We ran DFT (PBEsol) on AlB2-type ZrB2 in P6/mmm and found that its electronic density of states near the Fermi level (within about 0.4 eV) is 0.103 states/eV per atom, its VRH shear modulus G is 243.0 GPa, its E_Hill is 551.0 GPa, its elastic stiffness coefficient c11 is 586.3 GPa, its elastic stiffness coefficient c12 is 57.85 GPa and its elastic stiffness coefficient c13 is 129.3 GPa. As measured, it has a shear modulus of 221.2 GPa, a Young's modulus of 490 GPa (ceramic, >95% dense), a C11 of 567.8 GPa (single crystal, 300 K), a C12 of 56.9 GPa (single crystal, 300 K) and a C13 of 120.5 GPa (single crystal, 300 K).

When tetragonal Cu6InSn in P4/nmm ((2,2) superlattice) is calculated with DFT (PBEsol), the electronic density of states near the Fermi level (within about 0.4 eV) is 0.256 states/eV per atom.

We ran HSEsol on A15 triniobium tin in Pm-3n and found that its electronic density of states near the Fermi level (within about 0.4 eV) is 0.959 states/eV per atom.

When tetragonal Nb2Ru4TiAl in P4/mmm ((1,1) superlattice) is calculated with TASK (remark: doubtful: the average over energy may be far from the value at the Fermi level itself, and can even change the other way), the electronic density of states near the Fermi level (within about 0.4 eV) is 0.631 states/eV per atom.

When rhombohedral CdSbP in R3m is calculated with AM05, the electronic density of states near the Fermi level (within about 0.4 eV) is 0.360 states/eV per atom.

We ran rev-vdW-DF2 on trigonal Hf3Zr3Ge2N in P-31m ((2,2) superlattice) and found that its electronic density of states near the Fermi level (within about 0.4 eV) is 0.805 states/eV per atom.

We ran HSE06 hybrid DFT on tetragonal MoWCoNi in P4/mmm ((2,2) superlattice) and found that its electronic density of states near the Fermi level (within about 0.4 eV) is 0.492 states/eV per atom, its spin polarization ratio near the Fermi energy is 22.74 % and its max. atomic spin moment m_s is 1.721 μ_B.

We ran DFT (PBEsol) on tetragonal HfBiSb in P4/nmm ((1,1) superlattice) and found that its electronic density of states near the Fermi level (within about 0.4 eV) is 0.342 states/eV per atom, its VRH shear modulus G is 32.47 GPa, its E_Hill is 86.61 GPa, its elastic stiffness coefficient c11 is 122.0 GPa, its elastic stiffness coefficient c13 is 48.98 GPa and its elastic stiffness coefficient c33 is 156.1 GPa.

We ran r²SCAN+D3(BJ) on monoclinic CaCuAuSn2 in P2/m ((1,1) superlattice) and found that its electronic density of states near the Fermi level (within about 0.4 eV) is 0.354 states/eV per atom.

When Nd2CdHg in P4/mmm (1 + 1 superlattice) is calculated with r2SCAN meta-GGA (remark: doubtful: the cells may be in different spin or electronic states, so their differences needn't come from the stated change), the electronic density of states near the Fermi level (within about 0.4 eV) is 1.493 states/eV per atom, the spin polarization ratio near the Fermi energy is 58.69 % and the max. atomic spin moment m_s is 3.482 μ_B.

We ran HSE06 hybrid DFT on monoclinic AgLaPdPtAl2 in P2/c ((2,2) superlattice) and found that its electronic density of states near the Fermi level (within about 0.4 eV) is 0.439 states/eV per atom.

We ran DFT (PBEsol) on Co2SiGe in Pm (4 + 4 superlattice) and found that its electronic density of states near the Fermi level (within about 0.4 eV) is 0.613 states/eV per atom.